At the RPBE+SOC level, Li2AgIn [F-43m] shows a calculated E_g of 0.0 eV.

According to PBE+D3(BJ), SrPbF4 [P4/nmm] (on the lattice of BaPbF4) has a calculated E_g of 4.3 eV.

According to RPBE, tetragonal Cs2BrI [P4/mmm] has a calculated E_g of 3.7 eV.

According to LDA (VWN), rhombohedral Li4PCl [R-3m] ((0001) in-plane biaxial strain of -4.5%) has a calculated E_g of 0.4 eV.

According to PBE, tetragonal Ba2ZrTiO6 [P4/mmm] ((001) in-plane biaxial strain of -2.25%) has a calculated E_g of 2.3 eV. When unstrained Ba2ZrTiO6 (alloy, Pm-3m) is measured, the band gap is 3.3 eV (diffuse reflectance).

According to rev-vdW-DF2, trigonal W2SeTe3 [P3m1] has a calculated E_g of 0.7 eV.

According to rev-vdW-DF2, trigonal Sn3Si3C4Ge2 [P3m1] ([1-100] axis strained uniaxially by -3%) has a calculated E_g of 0.0 eV.

At the PBE level, willemite-II Si3N4 [I-43d] (+3% uniaxial strain along [001]) shows a calculated E_g of 4.0 eV. In experiments on unstrained Si3N4 (amorphous), the band gap is 5.0 eV (stoichiometric).

At the LDA level, monoclinic Pb4SnS2Te3 [C2/m] ((001) in-plane biaxial strain of -0.5%) (remark: doubtful: so small a gap may close between the k-points) shows a calculated E_g of 0.0 eV.

At the HSE06@PBE level, tetragonal MgSnO2 [P4mm] shows a calculated E_g of 2.3 eV.

At the r2SCAN level, hexagonal LiIr6P4 [P-6m2] shows a calculated E_g of 0.0 eV.

According to HSE06@PBE, tetragonal ZnY2Se4 [I-42m] has a calculated E_g of 2.4 eV.

At the PBE+D3(BJ) level, orthorhombic W2TiVS8 [Pmm2] shows a calculated E_g of 0.0 eV.

At the PBE+D3(BJ) level, orthorhombic BaZrTe6 [Amm2] ((001) in-plane biaxial strain of -3%) shows a calculated E_g of 0.0 eV.

At the HSEsol level, Ge7Si3 [R3m] shows a calculated E_g of 0.9 eV.

At the RPBE level, Ba2ScTaO6 [P4/mmm] (P4/mmm order with 67% unlike pairs) shows a calculated E_g of 3.0 eV. Measurements on Ba2ScTaO6 (Fm-3m) find a band gap of 4.66 eV (powder, diffuse reflectance).